Computed values

* polar dissociation of an isolated TaF2Cl3 molecule to TaF2Cl2⁺ and Cl⁻ by electron impact: PBE0-D3(BJ)//ωB97X-D3(BJ) (remark: not checked against measurements) thermochemical threshold energy at 0 K 7.82 eV
* Br adsorbed on clean Mo(110), coverage 7.2 nm⁻², reaction Br(g) → Br(surface), 0.84 nm² surface cell: rev-vdW-DF2//r2SCAN+rVV10 (remark: r2SCAN+rVV10 missed its lab check) mean reaction energy (from zero up to this coverage) -3.87 eV
* F2 on clean NiSi(010) (Pnma setting, b the shortest axis), coverage 0.89 per nm², reacted: split into 2 × F (on Si), 1 F-F bond opened: vdW-DF2 (remark: the thin slab distorts; the surface is metastable, as it has a lower form) shortest bond from adsorbate F to surface Si 1.64 Å
* aqueous oxidation of the Si-Si bond of Si(OSiH3)(SiH3)2-SiH3 (a cluster model of silicon under its native oxide) by HO2⁻, pathway other than the lowest located, oxidation via two or more elementary steps, 3 additional waters treated explicitly, 1 molar etchant: ωB97M-V/SMD//B3LYP-D4 (remark: this method missed its lab check) Gibbs energy barrier at 25 °C (largest rise from the reactants or any minimum reached first) 29.4 kJ/mol
* Ge (Fd-3m, No. 227), cleavage along a (111) plane decorated with H interstitials, H coverage of the plane 14.31 atoms nm⁻² or 2 per primitive 1×1 cell, no net cell charge, cleavage through a 2.46 Å interlayer gap: r2SCAN (remark: not checked against measurements; the guests by themselves already part the crystal) change in the rigid work of separation per H atom (from the pure crystal's) -1.06 eV, peak traction (in rigid separation) 0.25 GPa, relative change in the peak traction (from the pure crystal's) -98.5 %
* Si dangling-bond defect of the N_2O≡Si type near the interface of Si4O5N2 on Si(001), 4.1 Å into a-Si4O5N2 from interface 1, EF = E_VBM(Si), H2 molecule reference: HSE06 (remark: one site in one model; not checked against measurements) formation energy from the H-passivated site (charge +1) 0.81 eV, formation energy from the H-passivated site (charge 0) 0.70 eV, formation energy from the H-passivated site (charge -1) 2.01 eV
* SiBrCH3 adsorbed on Si-terminated C54-TiSi2(111): optB88-vdW//rev-vdW-DF2 (remark: the same calculation in rev-vdW-DF2 missed its lab check) formation energy (against CH4(g), SiH4(g), HBr(g) and H2(g)) -1.16 eV
* V:HfO2, monoclinic P21/c, with V on 12.5% and compensating vacancies on 3.12% of the cation sites, fully relaxed, single Hf27V4O64 SQS: r2SCAN+rVV10 (remark: not checked against measurements) shortest edge of the pseudocubic cell 5.060 Å, middle edge of the pseudocubic cell 5.113 Å, longest edge of the pseudocubic cell 5.311 Å
* LuGa3 (Pm-3m, No. 221): r2SCAN lattice constant a 4.162 Å [measured: a = 4.169 Å (diffraction)]
* amorphous InGaZnO4, O atom (bonded to 1 In, 1 Ga and 2 Zn; 3.56 Å from the defect) at an O vacancy (charge 0; the missing O was bonded to 1 In, 1 Ga and 2 Zn; nearest metals Ga at 1.8 Å, In at 2.3 Å, Zn at 2.5 Å, Zn at 2.5 Å and Zn at 3.2 Å): r2SCAN (remark: such values missed their lab check; a learned potential made the glass) quadrupole coupling C_Q of ¹⁷O -2.22 MHz, field-gradient asymmetry η 0.76
* lanthanum-doped wurtzite AlN (8.33% of cation sites), fully relaxed, single Al44La4N48 SQS: HSE06 (remark: the same calculation in r2SCAN+rVV10 missed its lab check) optical permittivity perpendicular to c 4.53, optical permittivity along c 4.67
* clean Ru(0001) surface, reaction [C2H3N3]* + Ru(tmm)(CO)3 → [C2H3N3]Ru(tmm)(CO)2* + CO (Ru(tmm)(CO)3 = tricarbonyl(trimethylenemethane)ruthenium) at a full inhibitor layer of 1,2,4-triazole (bound by triazole → C2H3N3*; 3.8 per nm²), less one molecule per cell,, 1.57 nm² supercell: r2SCAN+rVV10 (remark: not checked against measurements) reaction energy (from the separated reactants to the adsorbed products) -3.50 eV
* HfF4(100), reaction Hf(OCH3)* + F* + CH3OH(g) → Hf(OCH3)2* + HF(g) at a top Hf atom (originally bonded to 6 F), 1.52 nm² surface cell: HSE06-D3(BJ)//r2SCAN+rVV10 (remark: not checked against measurements; a state may be metastable) reaction energy of the ligand's uptake 0.23 eV
* gas-phase reaction RuH2(PF3)4 → Ru(PF3)4 + H2: RPBE//PBE0-D3(BJ) (remark: not checked against measurements) reaction enthalpy at 298 K 113.7 kJ/mol
* polar orthorhombic (Pca21) Hf0.5Zr0.5O2, (111) thin film under +2% biaxial strain, one quasirandom Hf16Zr16O64 supercell: r2SCAN+rVV10 (remark: not checked against measurements) lattice constant a 5.299 Å, lattice constant b 5.082 Å, lattice constant c 5.096 Å
* amorphous-phase Ga2O3, O vacancy (charge +1; the missing O was bonded to 3 Ga; nearest metals Ga at 1.9 Å, Ga at 2.0 Å, Ga at 2.2 Å, Ga at 3.1 Å and Ga at 3.3 Å): HSE06 on r2SCAN geometries (remark: not checked against measurements; a learned potential made the glass; this form is never the stable one in HSE06) standard deviation of the whole ESR pattern from In, Ga and H hyperfine splittings 109.5 mT, standard deviation of the whole ESR pattern from In, Ga and H hyperfine splittings (without the nucleus that adds most) 6.7 mT, participation ratio of the spin (as a share of a cell of about 180 atoms) 0.025
* CH3CCHC(CH2)O adsorbed on the Si-terminated NiSi2(111) surface: rev-vdW-DF2 net Bader charge on the adsorbate -2.20 e, work function change on adsorption (one adsorbate per 1.15 nm²) -0.27 eV, highest harmonic wavenumber of the adsorbate 3003 cm-1
* BaTiO3 perovskite with 2 Nb on Ti sites and 1 barium vacancy per 8 f.u., lowest-energy config. found, zero-stress cell, s.g. Cm, pc axes a ≤ b ≤ c, monodomain, const. strain, 0 K: LDA (remark: the same calculation in r2SCAN+rVV10 missed its lab check; the cell is polar, so this may be a frozen ferroelectric's response) lowest principal static permittivity 80.0, middle principal static permittivity 120, highest principal static permittivity 140
* 2×1-reconstructed clean Si(001), reaction Ge2H6(g) → Ge2H5* + H* (dissociative adsorption; Ge2H5 goes to the Ge atom and H to the Si atom) at neighbouring atoms of two dimers in one row (bare Si and bare Ge), 2.36 nm² surface cell: transition-state theory on HSE06-D3(BJ)//r2SCAN+rVV10 (remark: r2SCAN+rVV10 missed its lab check on barriers) log10 of the rate constant of crossing the barrier in s⁻¹ (from the adsorbed state, 800 °C) 9.9, log10 of the rate constant of crossing the barrier in s⁻¹ (from the adsorbed state, 1000 °C) 10.2
* bare NiAl(110), surface Ni atom (bonded to 6 Al and 4 Ni, and to Cl of the adsorbate; 0.2 Å below the adsorbate-free surface's top heavy atom; one of 2 alike) beside reacted MoOCl4 (split into Cl3MoO (on Al and Ni) and Cl (on Al and Ni)), coverage 1.08 per nm²: PBEsol ΔSCF on r2SCAN+rVV10 geometries (remark: its lab check passed, but had no case like this; other products may be lower) core-level Ni 2p3/2 binding energy (from the Fermi level, calibrated to one measured line) 852.44 eV, core-level Ni 2p3/2 binding-energy shift (relative to the substrate's own line) -0.43 eV
* bond scission in a free Al(OH)3 molecule to form Al(OH)2 and OH: r2SCAN-D4//ωB97X-D3(BJ) (remark: not checked against measurements) bond dissociation energy at 0 K 5.29 eV
* V_O in a-In-Ga-Zn-O (In:Ga:Zn = 2:1:1), Fermi energy at EC, chemical potential set by ½O2: HSE06 (remark: a learned potential made the glass; not checked against measurements) standard deviation over samples of the lowest formation energy plus long-range migration barrier (charge +2) 0.26 eV
* single gas-phase pair of neutral Co and Nb atoms, lowest potential curve found, separated-atom asymptote set to zero: scalar-relativistic CCSD(T) (remark: not checked against measurements) interaction energy (0.3 Å apart) 7269.3 eV, interaction energy (0.35 Å apart) 4849.3 eV, interaction energy (0.4 Å apart) 3380.6 eV, interaction energy (0.45 Å apart) 2413.7 eV, interaction energy (0.5 Å apart) 1760.8 eV, interaction energy (0.6 Å apart) 987.0 eV
* gaseous PbI3, name: lead triiodide: ωB97X-D3(BJ) zero-point energy 0.042 eV
* HfO2 (Pca2_1, No. 29), vacancy on the Hf sublattice (V_Hf), total magnetic moment 1 μB for q = -3 and 0 μB for q = -4, metastable configuration at q = -4: r2SCAN (remark: one charge is never the lowest (negative U); such barriers missed their lab check, and real ones can be far lower) classical capture barrier from the configuration-coordinate curves (electron capture at charge -3) 0.85 eV, Marcus capture barrier (electron capture at charge -3) 1.45 eV, Marcus capture barrier (hole capture at charge -4) 0.00 eV
* Si(100)-(2×1), with one OH and one H on each dimer, and every OH on the same side of the row, N atom (in C12H33HfN4; bonded to H, 2 C and Hf) of reacted Hf(NEtMe)4 (turned into C12H33HfN4 (with H from the slab, on O)), coverage 0.42 per nm²: r2SCAN ΔSCF on r2SCAN+rVV10 geometries (remark: not checked against measurements; other products may be lower) core-level N 1s binding-energy shift (relative to N bonded to 2 C and Hf in gaseous Hf(NEtMe)4) 1.63 eV, initial-state part of the N 1s shift (relative to N bonded to 2 C and Hf in gaseous Hf(NEtMe)4) 2.06 eV, final-state (screening) part of the N 1s shift (relative to N bonded to 2 C and Hf in gaseous Hf(NEtMe)4) -0.43 eV
* gas-phase oxidative addition Ru(cymene) + NH3 → RuH(cymene)(NH2), cymene: p-cymene: ωB97M-V//ωB97X-D3(BJ) (ωB97X-V for some structures) (remark: this method missed its lab check on activation energies) activation enthalpy at 298 K (from separated reactants, triplet path) 13.9 kJ/mol
* gaseous Nb(OEt)5, name: pentaethoxoniobium: ωB97M-V//ωB97X-D3(BJ) change in the cation's energy on relaxing from the neutral's geometry -1.42 eV
* wurtzite GaN (P63mc), interstitial Fe, charge +1, spin 3/2, about C3v symmetry, nucleus: N with 4 Ga at 1.95 to 2.00 Å, 2.47 Å from the atom with the most spin, mean of 3 alike: PBEsol on HSE06 geometries isotropic ¹⁴N hyperfine coupling a 6.31 MHz, axial ¹⁴N hyperfine coupling b (A∥ = a + 2b) 0.90 MHz, quadrupole coupling eQVzz/h of ¹⁴N -0.36 MHz, net spin on the atom (in its Voronoi cell) 0.040 electrons
* elementary step HF(ads) + O(ads) → OH(ads) + F(ads) on Cu(111): optB88-vdW//rev-vdW-DF2 (remark: not checked against measurements) reaction energy (each species adsorbed separately) -0.83 eV
* Ta(NMe2)5 adsorbed on W(110), with half a layer of O in threefold hollows (2×1), undissociated, 0.88 molecules/nm²: r2SCAN+rVV10 net Bader charge on the adsorbate 0.15 e, work function change on adsorption -1.33 eV
* GeH4 adsorbed on monolayer WSe2 (freestanding), undissociated, 0.66 molecules/nm²: rev-vdW-DF2//r2SCAN+rVV10 (remark: not checked against measurements) adsorption energy (negative if bound) -0.18 eV